Task: estimate the PBE result for a Ti dopant on a Fe site (Ti(Fe)) (site 1 of 2) in BiFe2AlO6 (#146) (1 out of 8).
Answer: substitution energy E_sub -4.9 eV

Q: What does PBE+D4 give for a free-standing 2D crystal of Sb2Se3 (#62) (2 ML)?
A: The EA is 4.2 eV.
In experiments on Sb2Se3 (Pnma), the electron affinity is 4.15 eV.

Task: estimate the PBEsol result for the (11-20) surface of wurtzite CdS (#186) (t_film = 8.3 Å).
Answer: specific surface energy 0.4 J m-2

Q: What does HSE06 give for Pb3S2Se (P-3m1)?
A: The calculated Eg (direct) is 0.909 eV.

Q: What does PBEsol give for a neutral As vacancy (V(As)) (site 1 of 3) in In4PAs3 (#160) (supercell of 32 atoms)?
A: The average outward displacement of the defect's nearest neighbors is -0.188 Å and the maximum host-atom displacement is 0.330 Å.

Q: What does r2SCAN give for a Nb dopant on a Ti site (Nb(Ti)) (site 3 of 3) in HfTi3C2N2 (#6) (1 out of 12)?
A: The substitution energy E_sub is 1.1 eV.

Task: estimate the PBE result for Cu2NiSn (#63).
Answer: V/N 14 Å³ per atom
As measured, Cu2NiSn (Fm-3m) has a volume of 13.26 Å³/atom (diffraction).

Q: What does r2SCAN give for the (010) surface of WMo (#25) (t_film = 20.0 Å)?
A: The DOS near EF (about ±0.2 eV) is 0.597 states/eV per atom.

Q: What does r2SCAN+rVV10 give for a free-standing 2D crystal of Zr3TaSe8 (#10) (1 ML)?
A: The DOS near EF (about ±0.2 eV) is 0.297 states/eV per atom.

Q: What does PW91 give for W4GaS8 (#216) (remark: doubtful)?
A: The DOS near EF (about ±0.4 eV) is 0.374 states/eV per atom.

Q: What does PBE give for a Co dopant on a Si site (Co(Si)) (next to 2 Ge and 2 Si) in Si2CGe (#25) (1 out of 16)?
A: The DOS near EF (about ±0.4 eV) is 0.203 states/eV per atom.

Q: What does MACE-MPA-0 (machine-learned potential) give for a neutral Ge vacancy (V(Ge)) in GeSnO4 (#14) (36-atom host supercell, chemical potentials taken from the elemental phases)?
A: The E_form is 10.8 eV.

Q: What does PBEsol give for the (10-10) surface of Cu2InGaO4 (P-3m1) (8.2 Å film)?
A: The mean nearest-neighbor separation is 1.886 Å, the extent of the slab's atomic coordinates along the surface normal is 7.629 Å and the minimum distance between any two atoms is 1.820 Å.

Task: estimate the r2SCAN result for the (110) surface of NiCuZn2 (#47) (t_film = 8.3 Å) (remark: doubtful: it includes the strain energy of another functional's geometry).
Answer: specific surface energy 1.4 J m-2

Task: estimate the PBEsol result for a neutral Ti vacancy (V(Ti)) in HfTiSi2 (#26) (supercell of 32 atoms).
Answer: DOS near EF (about ±0.4 eV) 0.420 states/eV per atom

Q: What does PBEsol give for Hg2Zn3S5 (#160)?
A: The unit cell dimension a is 3.906 Å, the c lattice constant is 48.84 Å, the ρ is 5.848 g/cm^3, the mean nearest-neighbor separation is 2.372 Å and the minimum distance between any two atoms is 2.309 Å.

Task: estimate the PBE result for Cd4ZnHg3Se8 (#8).
Answer: V/N 29 Å³ per atom

Q: What does LDA give for a neutral Mg vacancy (V(Mg)) (site 3 of 4) in Mg4GeSiO8 (#46) (supercell of 28 atoms)?
A: The total spin magnetic moment of the cell is 2 μB and the maximum local spin moment is 0.306 μB.

Task: estimate the PBEsol result for Li3N (P6/mmm).
Answer: formation energy per atom -0.4 eV atom⁻¹
When Li3N (P6/mmm) is measured, the formation enthalpy is -166.1 kJ/mol (powder, high-temperature oxide melt drop solution calorimetry).

Task: estimate the PBEsol result for a neutral In vacancy (V(In)) in a sheet of InS (supercell of 36 atoms) (remark: doubtful: the moment doesn't fit the electron count, so bands are partly filled on this k-mesh).
Answer: total spin magnetic moment of the cell 0.535 μB and maximum local spin moment 0.024 μB

Task: estimate the PBE result for the (100) surface of In3PAs2 (Imm2) (8.5 Å film).
Answer: ionization energy 5.0 eV

Task: estimate the PBEsol result for the (001) surface of AgCu2Sn (#63) (t_film = 8.8 Å).
Answer: E_vac − EF 4.6 eV

Task: estimate the rev-vdW-DF2 result for B2CSe (#160) (remark: doubtful).
Answer: me* 0.50 m_0

Task: estimate the HSE06 result for the (11-20) surface of Zn2STe (#156) (t_film = 8.1 Å).
Answer: calculated band-gap energy 3.0 eV
Experimentally, bulk ZnS0.5Te0.5 (alloy) has a band gap of 2.36 eV.

Task: estimate the vdW-DF-C09 result for the (111) surface of Cu2O (#224) (t_film = 5.0 Å).
Answer: calculated band-gap energy 0.8 eV
In experiments on bulk Cu2O (cubic, Pn-3m), the band gap is 2.17 eV (298 K).

Task: estimate the PBE0@PBE result for the (010) surface of LiGaS2 (Pna21) (11.8 Å film).
Answer: EA 2.7 eV

Task: estimate the r2SCAN result for an As dopant on a Si site (As(Si)) in fluorite-type NiSi2 (1 out of 16).
Answer: unit cell dimension a 5.421 Å, average bond length at the dopant site (4 nearest neighbors) 2.404 Å and relative change in volume per atom 1.891 %

Task: estimate the WC result for the (010) surface of TiNbSiGe (#8) (t_film = 3.6 Å).
Answer: DOS near EF (about ±0.2 eV) 0.902 states/eV per atom

Task: estimate the LAK result for the (001) surface of m-HfO2 (t_film = 10.3 Å).
Answer: ionization energy 7.5 eV

Q: What does HSE06 give for the (0001) surface of MoSn2 (#180) (t_film = 4.9 Å)?
A: The calculated band-gap energy is 0.0 eV.

Q: What does r2SCAN give for a N dopant on an O site (N(O)) (next to 2 Sn) in Ba2ZrSnO6 (#123) (16.7% N doping) (remark: doubtful)?
A: The maximum local spin moment is 0.610 μB.

Q: What does PBEsol give for a neutral Sc antisite on the In site (Sc(In)) (site 1 of 2) in YSc2In2N5 (#160) (30-atom host supercell, chemical potentials taken from the elemental phases)?
A: The E_form is -4.1 eV.